Simulation summary

ZB gallium arsenide was studied in PBEsol on HSE06 bands + SOC, where its isotropically averaged electron mobility μe at 300 K equals 9313 cm2/V·s, its mean μe in the strained plane at 300 K equals 9313 cm2/V·s, its out-of-plane component of the electron mobility μn under in-plane strain (300 K) equals 9313 cm2/V·s, its hole mobility at 300 K averaged over x, y and z equals 412.3 cm2/V·s, its average hole mobility in the strained plane at 300 K equals 412.3 cm2/V·s and its mobility of holes along the normal to the strained plane at T = 300 K equals 412.3 cm2/V·s. Experiment gives it an electron mobility of 9000 cm²/(V s) (295 K, Hall mobility) and a hole mobility of 450 cm²/(V s) (295 K, Hall mobility). Within AM05, Rh5Ni (space group P4/mmm) (+2% uniaxial strain along [001], other dimensions held) is found to have an average DOS within approximately ±0.2 eV of the Fermi level of 1.514 states/eV per atom, a strain energy of 6.173 meV per atom and an axial stress under uniaxial loading (tensile positive) of 7.617 GPa.